B1 Fe3 O6 in Pnma; r2SCAN+U; net magnetization 0.00 μ_B/atom
orthorhombic CaNbO3, double counting: following, bands: r2scan, kelvin: 600; r2SCAN+DMFT at 600 K, paramagnetic; paramagnetic DMFT band gap 0.0 eV; correlation-induced mass enhancement calculated with DMFT 1.35; coefficient of the T-linear electronic heat capacity per formula unit in DMFT 7.1 mJ/(mol K²); DMFT long-time local moment along one axis in the paramagnetic state, maximum over sites 0.26 μ_B; maximum root-mean-square z component of the instantaneous local moment in DMFT 1.48 μ_B
Ba3 Cu2 O5 in Cm; DFT-r2SCAN; largest atom-resolved magnetic moment 0.58 μ_B; saturation magnetization 0.00 T; FM stabilisation energy against the most favourable competing order -3 meV per magnetic atom
NbMnGe in P-62m; DFT-r2SCAN; bulk elastic modulus 153 GPa
SmCoGe in P4/nmm; DFT-r2SCAN; bulk elastic modulus 83 GPa
Ge1 Hf6 V2 in I4/mcm; DFT-r2SCAN; net magnetization 0.00 μ_B/atom
Mg2HgZnTe4 in I-4; DFT-HSE06; theoretical Eg 2.12 eV
S4 Si1 Te1 in I4/mcm; r2SCAN+rVV10; net magnetization 0.00 μ_B/atom
mackinawite (FeS) in P4/nmm, (001) surface; r2SCAN+rVV10; surface energy per unit area 0.19 J m⁻²
h-FeScO3; r2SCAN+U; largest atom-resolved magnetic moment 3.85 μ_B; saturation magnetization 0.00 T; FM stabilisation energy against the most favourable competing order -179 meV per magnetic atom [observed: FeScO3 (R3c): ordered moment = 3.71 μB (for Fe, roughly, at 5 K)]
Co1 In2 Ir3 Ni1 in P3; DFT-r2SCAN (remark: the magnetic order is undecided); net magnetization 0.35 μ_B/atom
Al1 Os1 Ti1 V1 in F-43m; DFT-r2SCAN; mass per unit volume 9.04 g/cm3; energy above the convex hull of competing phases 37 meV atom⁻¹; atomisation energy per atom 5.81 eV atom⁻¹; DOS at EF 0.72 per eV per atom
disilicon dinitride oxide in Cmc21; diffusion Monte Carlo on cohesion (with LDA's fixed nodes); DMC atomization energy per atom 6.24 eV atom⁻¹
As2 Li1 Sn2 in R3m; rev-vdW-DF2; average volume per atom 25.7 Å³ per atom
Pt1 S2 Sn1 in Pc; r2SCAN+rVV10; mass per unit volume 7.35 g/cm3; energy above the convex hull of competing phases 124 meV atom⁻¹; atomisation energy per atom 4.41 eV atom⁻¹
Cr1 Cs10 F1 N15 O5(1-11) in P1, spin polarisation off; r2SCAN+rVV10 (remark: perhaps lowered by a distortion); surface energy per unit area 0.26 J m⁻²
Ti2Co2NiCuInSn in Pmm2; DFT-PBEsol; net magnetization 0.00 μ_B/atom
aluminum selenide in Pnma; r2SCAN+rVV10; net magnetization 0.00 μ_B/atom
SrI2 in Pbca, (211) surface; DFT-r2SCAN; surface energy per unit area 0.17 J m⁻²
F7 Fe3 O1 in P2/m; r2SCAN+U; largest atom-resolved magnetic moment 4.04 μ_B; saturation magnetization 0.00 T; FM stabilisation energy against the most favourable competing order -156 meV per magnetic atom
Al2HfN3 in P3m1; DFT-r2SCAN; E_form -1.67 eV atom⁻¹
silver tellurite(011) in P21/c; DFT-r2SCAN; surface energy per unit area 0.33 J m⁻²
Al1 Fe1 Sb1 in Ima2, spin polarisation off; r2SCAN+rVV10; mass per unit volume 7.21 g/cm3; atomisation energy per atom 3.68 eV atom⁻¹; DOS at EF 1.191 per eV per atom
Ba2 N5 P1 W1 in Pm; DFT-r2SCAN; mass per unit volume 5.44 g/cm3; energy above the convex hull of competing phases 30 meV atom⁻¹; atomisation energy per atom 5.36 eV atom⁻¹
Zr4BN3 in Pm-3m; DFT-r2SCAN; shear modulus 159 GPa; Young's modulus E 390 GPa
B1 Ge1 Mn1 O5 in P-1; r2SCAN+U; theoretical direct gap Eg^dir 0.44 eV
In3 Nb1 S6 in P1; r2SCAN+rVV10; average volume per atom 22.3 Å³ per atom
C8 Mn1 Ta7 in Fm-3m; DFT-r2SCAN; shear modulus 195 GPa; Young's modulus E 481 GPa
SrNiHf2O6 in C2/m; r2SCAN+U; average volume per atom 12.8 Å³ per atom
Sc3RuC4 in Immm, (100) surface; DFT-r2SCAN; electron work function 3.55 eV
Sc2Zr9TiB24 in P6/mmm; DFT-r2SCAN; shear modulus 239 GPa; Young's modulus E 536 GPa
HfVPd6 in Fm-3m; DFT-r2SCAN; bulk elastic modulus 184 GPa